Simulation summary

We ran DFT (r2SCAN) on m-LaNbO4 and found that its formation energy is -3.42 eV/atom. When L21 Rh2CuSn is calculated with DFT-PBE, the formation energy is -0.33 eV/atom. When Tl3VS4 in I-43m is calculated with r²SCAN+rVV10, the formation energy is -0.72 eV/atom. When HgCl2 in Pnma is calculated with r²SCANh, the formation energy is -0.81 eV/atom. Measurements on it find a formation enthalpy of -0.7749 eV/atom (298.15 K). We ran BEEF-vdW on rock-salt NaI and found that its formation energy is -1.32 eV/atom. In the lab, it shows a formation enthalpy of -290 kJ/mol (cubic, 298 K). We ran PBE0 on Au2HfAl in Fm-3m and found that its formation energy is -0.53 eV/atom. When K2EuGeSe5 in P2_1/c is calculated with DFT-PBE (remark: it relaxed far from the starting structure), the formation energy is -1.04 eV/atom. When LaCu2 in P6/mmm is calculated with rev-vdW-DF2, the formation energy is -0.24 eV/atom. When Cd4P2I3 in Pbca is calculated with SCAN, the formation energy is -0.41 eV/atom. We ran HSEsol on LiBaF3 in Pm-3m and found that its formation energy is -3.68 eV/atom. When K3Ta2AsSe11 in Cc is calculated with r²SCAN-L, the formation energy is -0.82 eV/atom. When La2ZrS5 in Pnma is calculated with r²SCAN0, the formation energy is -2.43 eV/atom. When hexagonal Sc3In is calculated with r²SCAN+D4, the formation energy is -0.39 eV/atom. We ran HSEsol on Tl2Hg3Se4 in C2/c and found that its formation energy is -0.33 eV/atom. We ran HSEsol on cubic Laves phase ZrCo2 and found that its formation energy is -0.14 eV/atom. Experiment gives it a formation enthalpy of -107 kJ/mol (298 K, direct synthesis calorimetry). When SrB4O7 in Pmn2_1 is calculated with r²SCAN0, the formation energy is -2.88 eV/atom. Experimentally, it has a formation enthalpy of -3332.6 kJ/mol (orthorhombic, 298 K).